DFT results

Y8ON (C2) by GGA-PBEsol → atomic volume 27.7 Å3/atom
Ti5W4Al (P4/mmm, #123) by EAM (force field) → atomic volume 16.8 Å3/atom
LaLu5N6 (C2/m, #12) by GGA-PBEsol → atomic volume 13.9 Å3/atom
IrMn (P4/mmm, #123) by DFT-LDA → atomic volume 12.2 Å3/atom [measured: volume 13.53 Å³/atom (diffraction)]
Ag3Cd2PO6 (C2/m, #12) by GGA-PBEsol → atomic volume 13.2 Å3/atom
CoPtNi2Si4 (Pm, #6), +1% axial strain in the [100] direction by r2SCAN meta-GGA → atomic volume 12.6 Å3/atom
Mg3Hg3Se5Te (P3m1, #156) by GGA-PBEsol → atomic volume 28.5 Å3/atom
Ti4TaAl5 (P4/mmm, #123) by SCAN → atomic volume 16.0 Å3/atom
Pt3Ni5Ge3Si5 (Cm, #8), under an applied pressure of 9 GPa by DFT-LDA → atomic volume 12.7 Å3/atom
ZrTi4Ir (C2/m, #12), +0.75% (001) biaxial strain by CHGNet 0.3.0 (machine-learned potential) → atomic volume 17.5 Å3/atom
Na3Sc3Ga2N6 (P-6, #174) by DFT-LDA → atomic volume 12.7 Å3/atom
BaCu2O2 (I41/amd, #141), +3% (001) biaxial strain by r2SCAN meta-GGA → atomic volume 17.1 Å3/atom [measured: unstrained BaCu2O2 (I41/amd): volume 16.48 Å³/atom (diffraction)]
ordered Mg0.25Cd0.75Te (I-42m, #121), +1.5% (110) biaxial strain by GGA-PBEsol → atomic volume 34.5 Å3/atom
C14 TaCo2 (P63/mmc, #194), +4.5% axial strain in the [11-20] direction by GGA-PBEsol → atomic volume 12.4 Å3/atom [measured: unstrained TaCo2 (Fd-3m): volume 12.59 Å³/atom (diffraction)]
TiP2O6F2 (P-3, #147), under an applied pressure of 0.5 GPa by rev-vdW-DF2 → atomic volume 12.8 Å3/atom
Hf2PdP (Cmcm, #63) by HSE06 hybrid DFT → atomic volume 18.6 Å3/atom